First-principles data

Task: estimate the r²SCAN result for K₂AmTe₃O₁₂ (R3̄m, #166).
Answer: me* (∥ ab) 6.9 mₑ and effective mass of electrons along the crystallographic c axis 4.2 mₑ

Q: What does r²SCAN give for AsAtO5 (Cc)?
A: The E above hull is 0.0 meV/atom, the volumetric mass density is 5.57 g/cm3 and the energy of formation including the spin-orbit interaction is -0.689 eV/atom.

Q: What does r²SCAN give for Zr2Ti3Ir (P63/mmc)?
A: The 4d-projected local density of states at the Fermi level per eV per zirconium atom is 0.84, the 3d-projected local density of states at the Fermi level per eV per titanium atom is 1.18 and the 5d-projected local density of states at the Fermi level per eV per iridium atom is 0.098.

Task: estimate the r²SCAN result for La4Ni2C5 (Pmm2).
Answer: ε″ (interband, 3 eV) 9.4 and ε″ (interband, 5 eV) 6.4

Task: estimate the r2SCAN+U+rVV10 result for Ti3SeCl7 (P3).
Answer: me* (∥ ab) 11 mₑ

Task: estimate the r²SCAN result for Ag₃Zn₂Al₆ (R3̄m, #166).
Answer: per-atom electron population of the occupied Ag(4d) states 9.8, occupied Ag 4d band center relative to the Fermi level -5.79 eV, per-atom electron population of the occupied Zn(3d) states 9.9, occupied Zn 3d band center relative to the Fermi level -7.91 eV, per-atom electron population of the occupied Al(3p) states 2.4 and occupied Al 3p band center relative to the Fermi level -4.28 eV

Task: estimate the r2SCAN+U+rVV10 result for RbMnIBr₂ (P2₁/m, #11).
Answer: electron effective mass mn* (density of states) 1.1 mₑ, effective DOS Nc (T = 300 K) 2.7e+19 cm^-3, CB1–CB2 separation within the CBM spin channel 0.06 eV, effective mass of a hole (m*h) 4.1 mₑ, density-of-states mass md* for holes 4.6 mₑ and effective valence band density of states (300 K) 2.5e+20 cm^-3

Task: estimate the r²SCAN result for CrRh₂Pt (P4/mmm, #123).
Answer: normalized volume derivative of the magnetic moment, (V/M)(dM/dV) 1.15 and bulk modulus 231 GPa

Task: estimate the r²SCAN result for Ti₂Al (Cmcm, #63).
Answer: formation energy -0.3 eV/atom

Q: What does r²SCAN give for BaPd2AsP (I4/mmm)?
A: The bulk resistivity times mean free path along the axis where the product is largest is 47.8 ×10⁻¹⁶ Ω m².

Q: What does r²SCAN give for Mg₂Pd₄Ga₃ (C2/m, #12)?
A: The Bader partial charge averaged over Mg sites is 1.61 e, the Bader partial charge averaged over Pd sites is -0.99 e and the Bader partial charge averaged over Ga sites is 0.24 e.

Experimentally, Ni3Sn2S2 (R-3m) has a band gap of 0 eV (metallic, no gap).
Task: estimate the HSE result for shandite Ni₃Sn₂S₂.
Answer: bandgap calculated with spin–orbit coupling (SOC) 0.00 eV

Q: What does r2SCAN+rVV10 give for Rb₃CeBi₂Se₆ (C2/m, #12)?
A: The magnitude of the Ce spin magnetic moment with spin-orbit coupling is 1.01 μ_B and the total spin moment (SOC included) is 0.99 μB per formula unit.

Q: What does HSE give for C₂₆H₃₂Cl₄N₄O₂Pt (P1̄, #2)?
A: The calculated electronic band gap is 2.6 eV.

Task: estimate the r²SCAN result for YIr (Pnma, #62).
Answer: average Bader volume per Y atom 15.5 Å³ and average Bader volume per Ir atom 28.3 Å³

Task: estimate the r²SCAN result for Y8CSe3S4 (R-3m).
Answer: ε″ (interband, 3 eV) 2.8 and ε″ (interband, 5 eV) 5.5